Calculated properties

PBE gives WNbS2Se2 [P-6m2, hexagonal] an average DOS within approximately ±0.2 eV of the Fermi level of 0.471 states/eV per atom.

PBEsol gives Ga4I7 [R-3m] a volume of 37.6 Å^3/atom.

HSE06@PBE predicts that ordered GaTe0.5Se0.5 [P3m1, trigonal] (ordered, space group P3m1, 0% unlike pairs) has a calculated band gap of 0.92 eV. When GaTe0.5Se0.5 (alloy, monoclinic, C2/m) is measured, the band gap is 1.8 eV (nanostructure, photoluminescence).

PBE predicts that L12 MnNi3 [Pm-3m] (+1% biaxial strain in the (111) plane, other dimensions held) has an electronic DOS g(E_F) of 0.904 states/eV per atom, a Fermi-surface average of v_F of 2.639 10⁵ m/s, a spin polarization P close to the Fermi level of 2.70 % and a largest local magnetic moment (spin contribution) of 3.072 μ_B. When unstrained MnNi3 (Pm-3m) is measured, the ordered moment is 3.15 μB (for Mn, atomically ordered alloy, approximate value).